## monoclinic Al3Ga3S6Te2Se (Cm)
HSE results
average volume per atom: 24.5 Å³ per atom

## cubic LiTaCoGa (F-43m), tantalum-site molybdenum, 1 in every 8 substituted
HSE results
remark: doubtful: it includes the strain energy of another functional's geometry
substitution energy: 1.83 eV

## HfTiZn2 (Fm-3m)
r²SCAN results
density of states within about 0.4 eV of the Fermi energy: 0.533 states/eV per atom

## trigonal Ga3BN3P(11-20) surface (P3m1), t_film = 6.4 Å
HISS results
valence band maximum below the vacuum level: 5.92 eV

## monoclinic Pb4S2SeTe (Pm), neutral tellurium monovacancy, 32-atom cell, μi = μi(pure element)
rVV10 results
energy of formation: 1.56 eV

## CaO2 (Pna21), (100) surface, 7.0 Å film
GGA-PBEsol results
valence band maximum below the vacuum level: 4.39 eV

## monoclinic TiTa2C2 (C2/c)
GGA-PBEsol results
density of states within about 0.4 eV of the Fermi energy: 0.491 states/eV per atom

## monoclinic PtNi2Cu3(010) surface (Cm), t_film = 6.5 Å
EAM (force field) results
surface energy: 2.20 J m⁻²

## Hf2TiCrN4 (I-4m2)
GGA-PBEsol results
net magnetization: 0.29 μB/atom

## rhombohedral Na2MnTeO6 (R3), manganese-site vanadium, 1 in every 4 substituted
HSE results
remark: doubtful: it includes the strain energy of another functional's geometry
substitution energy: -2.86 eV

## orthorhombic HfSi2C3 (Imm2), hafnium-site lanthanum, 1 in every 9 substituted
r²SCAN+rVV10 results
substitution energy: 2.75 eV

## hexagonal Ca2RhZn3(10-10) surface (P6_3/mmc), t_film = 9.2 Å
r²SCAN+SOC results
remark: doubtful: it includes the strain energy of another functional's geometry
surface energy: 0.79 J m⁻²

## CaScPt2Ga2 (P-3m1), (11-20) surface, 8.7 Å film
HSE results
density of states within about 0.2 eV of the Fermi energy: 0.470 states/eV per atom

## rhombohedral CaMgY2Au4 (R-3m), calcium-site zirconium, 1 in every 4 substituted
r²SCAN results
lattice parameter a: 4.965 Å
lattice parameter c: 24.34 Å
average bond length at the dopant site (8 nearest neighbors): 2.895 Å
ΔV_atom/V_atom: -0.358 %

## trigonal ScPd2AgGa2(11-20) surface (P-3m1), t_film = 8.8 Å
r²SCAN results
electron work function: 4.40 eV

## tetragonal Ta2MoCo9 (P4/mmm), cobalt-site copper (site 3 of 4), 1 in every 36 substituted
GGA-PBEsol results
density of states within about 0.4 eV of the Fermi energy: 0.934 states/eV per atom

## tetragonal LaCoSb2(100) surface (P4/nmm), t_film = 4.3 Å
GGA-PBEsol results
maximum atom-resolved spin moment: 0.000 μB

## tetragonal TaCoAl5 (P4/mmm), cobalt-site copper, 1 in every 4 substituted
HSE results
density of states within about 0.4 eV of the Fermi energy: 0.367 states/eV per atom

## trigonal CsLiSnCl6 (P312)
r²SCAN results
ΔHf: -1.64 eV per atom

## monoclinic Nb2O2F3 (C2/c)
GGA-PBEsol results
average volume per atom: 12.8 Å³ per atom
observed: volume = 12.79 Å³/atom (296 K, diffraction)

## Sc4Rh2CoPd (R-3m)
r²SCAN results
remark: doubtful: a missing or small moment may come from starting with too little spin, or none
density of states within about 0.4 eV of the Fermi energy: 0.559 states/eV per atom

## monazite LaCrO4, oxygen-site chlorine (site 1 of 4), 1 in every 16 substituted
r²SCAN results
substitution energy: 1.57 eV

## Ta4CoP (P4/mcc), (101) surface, 5.7 Å film
SevenNet-l3i5 (machine-learned potential) results
surface energy: 2.13 J m⁻²

## orthorhombic Rb4AuBr3 (Cmmm), neutral rubidium monovacancy (next to 1 Au and 5 Br), 32-atom simulation cell
AM05 results
total spin moment per cell: 0.994 μB
maximum atom-resolved spin moment: 0.338 μB

## trigonal BaMg2SbBi (P3m1), antimony-site tin, 1 in every 9 substituted
PBEsol+D3(BJ) results
remark: doubtful: it includes the strain energy of another functional's geometry
substitution energy: 1.29 eV

## monoclinic VNbO4(110) surface (C2/m), t_film = 7.3 Å
GGA-PBEsol results
calculated band gap: 0.00 eV

## Mg2PN3 (Cmc21), Co substituting for P, 1 in 6
DSH results
calculated electronic gap between occupied and empty levels: 3.380 eV

## monoclinic Pd2Ni (C2/m), palladium-site cobalt (12-fold site), 1 in every 24 substituted
MACE-MPA-0 (machine-learned potential) results
substitution energy: 0.17 eV

## tetragonal Al5P4Sb(100) surface (I-4), t_film = 8.8 Å
HISS+SOC results
valence band maximum below the vacuum level: 5.09 eV

## CaGeO3 (C2/c), neutral Ca vacancy (site 2 of 2), 40-atom cell
HSE results
average outward relaxation of the first-neighbor shell around the defect: 0.215 Å
maximum displacement of a host atom from its unrelaxed position: 0.369 Å

## rhombohedral KRbSn2O3 (R-3m)
LDA results
electron band mass: 0.29 m0

## orthorhombic La2ScRh4Ge3 (C222), germanium-site zinc (5-fold site), 1 in every 9 substituted
r²SCAN results
lattice parameter a: 5.953 Å
unit cell dimension b: 5.956 Å
lattice parameter c: 10.80 Å
average bond length at the dopant site (5 nearest neighbors): 2.541 Å
ΔV_atom/V_atom: 0.253 %